Computed values

EuSb2O4I (P4/mmm) by LDA+U => net spin moment 0.75 μB per atom
PbAt2 (P63mc), +2.4% uniaxial strain along [11-20] by rVV10 (remark: without LO-TO splitting) => maximum zone-center phonon frequency (no LO-TO splitting) 104 cm-1
GdCa2O3 (P-3m1) by PBEsol (remark: not the ground state) => incompressibility 126 GPa
CuPd2Zr (I4/mmm) by r2SCAN+SOC => N(E) within ~0.2 eV of E_F 0.384 states/eV per atom, average v_F 5.284 10⁵ m/s
Ag2ZnSiSe4 (I-42m), on the lattice of Ag2ZnSiS4 by r²SCAN => ⟨d_NN⟩ 2.308 Å, average of the 4 shortest interatomic distances from the Se site 2.395 Å
MoAs2 (C2/m), at 5 GPa by PBEsol => mean atomic volume 16.1 Å³ per atom; vs measured: MoAs2 (C2) at ambient pressure: volume 16.77 Å³/atom (diffraction)
PtMg2O4 (Pbam) by revM11 => computed lowest direct band-gap energy E_dir 9.902 eV
ordered Cd0.25Zn0.75Se (P-4m2) by PBEsol => wavenumber of the lowest-lying optical phonon at the Brillouin zone centre (negative if imaginary) 43.81 cm-1, average κ_L at 300 K 7.529 W/mK, in-plane (⊥ c) lattice thermal conductivity at 300 K 8.176 W/mK, c-axis component of the lattice thermal conductivity tensor at 300 K 6.235 W/mK, Tr(κ_L)/3 at 300 K with zero isotopic mass variance 7.751 W/mK
ScYLa2 (Pmmm) by r²SCAN => ΔE_f 0.04 eV per atom
CsRb3Au2HCl (Pm) by HSE06 => crystallographic density D_x 4.224 g/cm³, ⟨d_NN⟩ 3.325 Å, unit-cell parameter a 8.364 Å, length of lattice vector b 4.775 Å, c-axis lattice parameter 8.551 Å, lattice parameter β (conventional cell) 109.4 °
TaLiF6 (C2/m) by r2SCAN+D3(BJ) => total (electronic + ionic) dielectric constant 5.8
PbRhTiLi (F-43m), at 5 GPa by HLE16 => computed lowest direct band-gap energy E_dir 1.176 eV
Al2Ga2In3Sb7 (I-4m2) by r²SCAN => wavenumber of the lowest-lying optical phonon at the Brillouin zone centre (negative if imaginary) 31.97 cm-1, average κ_L at 300 K 11.66 W/mK, in-plane (⊥ c) lattice thermal conductivity at 300 K 13.91 W/mK, Tr(κ_L)/3 at 300 K with zero isotopic mass variance 11.77 W/mK
BeRbAs (P-6m2) by HSE06 => computed bandgap 1.49 eV
ordered PbCdS1.5Te0.5 (Cm), +1.6% uniaxial strain along [010], other dimensions held by HSE06 => computed lowest direct band-gap energy E_dir 1.773 eV, E_strain 2.135 meV/atom, uniaxial stress (tension positive) 1.599 GPa
ordered K1.5Rb0.5AgSb (Pm) by r²SCAN => crystallographic density D_x 3.900 g/cm³, ⟨d_NN⟩ 3.155 Å, unit-cell parameter a 6.625 Å, length of lattice vector b 6.327 Å, c-axis lattice parameter 6.918 Å, lattice parameter β (conventional cell) 103.6 °